Calculations on InN₂Sc in R3m with MS2 yield a hole mass (harmonic mean over directions) of 0.908 m_e.
With PBEsol, we obtain for rock-salt LiCl in Fm-3m (at 2.5 GPa) (remark: without LO-TO splitting) a highest zone-center phonon of 250 cm-1. Experimentally, LiCl (Fm-3m) has a highest zone-centre phonon of 201 cm⁻¹ (film, far-infrared transmission).